Computed values

potassium bismuth protactinium oxide (K2BiPaO6) [F-43m, cubic] by DFT-r2SCAN -> net moment 0.00 μB per atom
CsThPa2O3N3 [C2/m, monoclinic] by r²SCAN+rVV10 -> density 8.42 g/cm³, energy above competing phases 84 meV/atom, cohesive energy 7.03 eV/atom
Ba2Sr3Ni2Sc4Si2O10 [I4/mmm, tetragonal] by DFT-r2SCAN -> bulk modulus 106 GPa
ordered Mg0.75Cd0.25B4 [Pm, monoclinic] by r²SCAN+rVV10 -> net moment 0.00 μB per atom
(21-30) beryllium telluride surface [P6_3mc, hexagonal] by DFT-r2SCAN -> surface energy 0.46 J/m²
intermetallic HfFe [Fd-3m, cubic] by DFT-r2SCAN -> density 11.78 g/cm³, energy above competing phases 35 meV/atom, cohesive energy 5.67 eV/atom, states at Fermi level 0.70 per eV per atom
Ca4AlSi3 [Imm2] by DFT-PBEsol -> mean energy of a set of vacancies 1.60 eV
Li8Zn4Al2VSbS16 [P2, monoclinic] by r²SCAN+rVV10 -> calculated band gap 1.53 eV
ordered Na0.5Li0.5CaLuSiO4F2 [I4_1/acd, tetragonal] by PBE0 -> calculated least direct gap 7.17 eV, density 4.78 g/cm³, energy above competing phases 41 meV/atom
B6O3N4 [P31m, trigonal] by DFT-r2SCAN -> bulk modulus 98 GPa
(001) intermetallic Ta2NbBi surface [P4/nmm, tetragonal] by DFT-r2SCAN -> work function 4.05 eV
yttrium gallium oxide (YGaO3) [Pna2_1, orthorhombic], without spin polarization by DFT-HSE06 -> energy of formation -2.79 eV per atom
GdTaO4 [P2/c], (010) surface by r²SCAN+rVV10 -> surface energy 1.02 J/m²
scheelite-type barium tungsten oxide, H interstitial (H(i)) by r²SCAN, against HSE06's band edges -> defect's donor level, below the conduction-band bottom 2.19 eV, defect's acceptor level, above the valence-band top 4.13 eV, defect's deepest level, from the nearer band edge 2.19 eV, formation energy of interstitial H⁺ at the valence-band top, from H2 gas -1.94 eV
spinel cadmium aluminum sulfide by DFT-r2SCAN -> density 3.58 g/cm³, energy above competing phases 23 meV/atom, cohesive energy 4.01 eV/atom [observed: density 3.65 g/cm³ (spinel, phase made at high pressure)]
HfWSe4Cl2 [C2, monoclinic] by r²SCAN+rVV10 -> net moment 0.00 μB per atom
PbIn16Se7S16 [P1, triclinic] by HSEsol -> calculated least direct gap 2.09 eV, calculated band gap with spin-orbit coupling 2.00 eV, density 4.30 g/cm³, energy above competing phases 93 meV/atom
LuAM [P2_1/c, monoclinic] by an estimate of Ce³⁺'s light (r²SCAN+U ΔSCF and a learned potential's force constants, scaled to measurement) -> estimated energy of Ce³⁺'s 5d-4f emission 2.91 eV
(10-12) sulphur hexafluoride surface [P-3m1, trigonal] by r²SCAN+rVV10 (remark: perhaps lowered by a distortion) -> surface energy 0.11 J/m²
barium titanium oxide (Ba3TiO5) [P3_121, trigonal] by DFT-HSE06 -> calculated band gap 4.81 eV
intermetallic Zr3CuBe5 [P-62m, hexagonal] by DFT-r2SCAN -> energy of formation -0.17 eV per atom
intermetallic Nb5ZnGa3 [P6_3/mcm, hexagonal] by DFT-r2SCAN -> volume 16.4 Å³ per atom
tin niobium sulfide (SnNbS2) [R-3m, rhombohedral] by r²SCAN+rVV10 -> shear modulus 25 GPa, Young's modulus 68 GPa
AlSb [P42/mnm], (001) surface by DFT-r2SCAN -> surface energy 0.53 J/m²
Pd5Sb3 [C2/c], (011) surface by DFT-r2SCAN -> surface energy 0.66 J/m²
zinc platinum oxide (Zn4PtO6) [Immm, orthorhombic], (110) facet by DFT-r2SCAN -> surface energy 1.00 J/m²
intermetallic MgNi [Cmcm, orthorhombic] by DFT-r2SCAN -> density 4.80 g/cm³, energy above competing phases 137 meV/atom, cohesive energy 3.19 eV/atom, states at Fermi level 0.47 per eV per atom
VMnCo2 [Fm-3m] by DFT-r2SCAN -> volume 11.9 Å³ per atom
intermetallic TaRh4 [I4/m, tetragonal] by DFT-r2SCAN -> net moment 0.00 μB per atom
(11-22) C14 MgIr2 surface by DFT-r2SCAN -> work function 4.57 eV
iron nickel gold boride (Fe7NiAuB8) [Pmmn, orthorhombic], (001) facet, slab: large by DFT-r2SCAN -> adsorption energy of F by r2SCAN 0.29 eV
D0a NbPt3 by r²SCAN+rVV10 -> volume 15.5 Å³ per atom [observed: NbPt3 (P21/m): volume 15.35 Å³/atom (diffraction)]